| crystal | space group | case | method | remark | result | experiment |
|---|---|---|---|---|---|---|
| rhombohedral Ca₃Ta₄N₈ | R3̄m | - | r²SCAN | - | volumetric mass density 8.37 g/cm3; formation energy ΔEcp relative to the most competing phases 26 meV atom⁻¹; cohesive energy 6.49 eV/atom; D(EF) 0.21 per eV per atom | - |
| PbBi2Se4 | R-3m | no spin | r2SCAN+rVV10 | - | formation energy -0.50 eV/atom | - |
| monoclinic C₈H₈BNF₂ | P2₁ | - | r2SCAN+D4 | - | cell volume per atom 9.3 A^3/atom | - |
| tetragonal InTe | I4/mcm | - | r²SCAN | - | formation energy -0.39 eV/atom | formation enthalpy -17.2 kcal/mol (298 K) |
| monoclinic Cd₂Si₃Se₇S | Cm | - | ensemble Monte Carlo (on r2SCAN's valleys corrected by HSE06) | - | electron vd (100 kV/cm) 0.58 10⁷ cm/s | - |
| rhombohedral CaZrO₃ | R3̄c | gap: G0W0 | the Bethe-Salpeter equation (on r2SCAN's bands) | - | Bethe-Salpeter binding energy Eb of the first singlet exciton 0.445 eV; energy of the first bright exciton relative to the lowest singlet exciton 0.000 meV; splitting between the lowest singlet and the first non-dark singlet 0.000 meV; total oscillator strength of the first bright excitonic transition 0.74 per nm³; polarization-maximized oscillator strength of the lowest bright excitonic transition 2.2 per nm³; E(S1) − E(T1) 73.7 meV | - |
| Cr4Al3B4 | Immm | - | r²SCAN | - | magnetic moment per atom 0.00 μB/atom | - |
| tetragonal KBa₂SrTi₂Ta₂O₁₂ | P4̄m2 | - | r²SCAN | - | charge-current spin polarization Pj (majority spin positive) 0.00 %; minimum plasma frequency over all directions 2.50 eV; largest principal value of the plasma frequency tensor 2.51 eV; ρλ 30.5 10⁻¹⁶ Ω m²; ρλ figure of merit along the optimum axis 30.4 10⁻¹⁶ Ω m²; resistivity × electron MFP, worst axis 30.6 10⁻¹⁶ Ω m² | - |
| orthorhombic BaSrSi | Pnma | temperature: 300 | r²SCAN | - | phonon thermal conductivity κph in the direction where it is highest, from the Boltzmann equation with r2SCAN at 300 K 1.36 W m⁻¹ K⁻¹; κL (avg., isotopically pure, 300 K, r2SCAN-BTE) 1.26 W m⁻¹ K⁻¹; four-phonon contribution to the total scattering rate of heat-carrying phonons at 300 K (BTE, r2SCAN) 13.1 %; thermal-conductivity-weighted median phonon mean free path at 300 K from r2SCAN BTE calculations 18.2 nm; lattice thermal conductivity κa at 300 K from r2SCAN BTE calculations 1.09 W m⁻¹ K⁻¹; phonon thermal conductivity along b at 300 K from r²SCAN Boltzmann transport calculations 1.36 W m⁻¹ K⁻¹ | - |
| orthorhombic SmInS₃ | Pnma | - | HSE06+D3 | 4f levels left out | calculated E_gap 1.78 eV | - |
| monoclinic Gd₂Mo₃O₁₂ | C2/c | - | r²SCAN | - | volumetric mass density 5.64 g/cm3; formation energy ΔEcp relative to the most competing phases -20 meV atom⁻¹; cohesive energy 6.17 eV/atom | Gd2Mo3O12 (phase not stated): density 4.58 g/cm³ (single crystal) |
| monoclinic CuVF₅ | C2/c | - | r²SCAN | - | cell volume per atom 12.4 A^3/atom | - |
| tetragonal Ni₁₄O₁₅ | I4/m | - | r²SCAN | - | magnetic moment per atom 0.00 μB/atom | - |
| SrCu4Sn2 | I4/mcm | - | r²SCAN | - | formation energy -0.23 eV/atom | - |
| CaFe2O4-type CaGa₂O₄ | - | - | r2SCAN0 | - | formation energy -2.49 eV/atom | - |
| monoclinic BaS₈ | C2 | - | HSE06 | - | calculated minimum direct energy gap 3.16 eV; calculated SOC-corrected band gap 3.06 eV | - |
| BaTlP | Pnma | - | r²SCAN | - | magnetic moment per atom 0.00 μB/atom | - |
| Y2Si2O7 | P41212 | - | r²SCAN | - | cell volume per atom 12.2 A^3/atom | Y2Si2O7 (C2/m): volume 12.91 Å³/atom (100 K, diffraction) |
| monoclinic In₂Te₃S₂ | C2/m | temperature: 300, bands: hse06, carriers: electrons, doping: 19 | strained cells' stresses (r2SCAN+rVV10) | - | longitudinal elastic modulus (AMSET input) 34 GPa | - |
| orthorhombic YTcRu | Ima2 | - | r²SCAN | - | bulk modulus K 143 GPa | - |
| Cs2S | P-3m1 | (01-12) surface | r2SCAN+rVV10 | - | E_surf 0.17 J/m² | - |
| orthorhombic Y₂GeO₅ | Pnma | - | r²SCAN | - | bulk modulus K 152 GPa | - |
| orthorhombic Ti₃BeB₅ | Cmcm | - | r²SCAN | the magnetic order is undecided | maximum local moment m_max 0.28 μ_B; μ0M 0.08 T; spin polarization ratio at the Fermi energy (absolute value) 35 %; energy by which FM order is favored over the best competing order 3 meV per magnetic atom | - |
| rhombohedral Fe₃Ni | R3̄m | - | r²SCAN | - | cell volume per atom 11.5 A^3/atom | - |
| kesterite-type Cu₂ZnSiSe₄ | - | temperature: 300 | r²SCAN | - | κL along c at 300 K (r2SCAN-BTE) 4.78 W m⁻¹ K⁻¹ | - |
| trigonal SrSi₂ | P3̄m1 | - | r2SCAN+rVV10 | - | cell volume per atom 23.2 A^3/atom | SrSi2 (P4132): volume 23.26 Å³/atom (diffraction) |
| monoclinic NaCdBS₃ | Cc | - | r2SCAN+rVV10 | - | magnetic moment per atom 0.00 μB/atom | - |
| rhombohedral In₃Se₂ | R3̄m | - | r2SCAN+rVV10 | - | bulk modulus K 41 GPa | - |
| monoclinic LaYScAlO₆ | P2₁ | - | MPB, on r2SCAN with the gap of HSE06 | - | shortest anomalous-dispersion wavelength λ_min of a waveguide 533 nm | - |
| orthorhombic Sr₆Mn₅O₁₆ | Cmce | temperature: 300 | Boltzmann equation in r2SCAN+U | - | mean fractional phonon linewidth ⟨Γ/ω⟩ at T = 300 K from r²SCAN+U 3.0 %; coherence fraction κC/κL at 300 K (r2SCAN+U, BTE) 35.39 % | - |
| HgBe4Te4 | R3m | temperature: 300 | r²SCAN | - | κL along c at 300 K (r2SCAN-BTE) 3.98 W m⁻¹ K⁻¹ | - |
| orthorhombic Rh₃IrW₂O₁₂ | Cmm2 | - | r2SCAN+U | - | formation energy -1.49 eV/atom | - |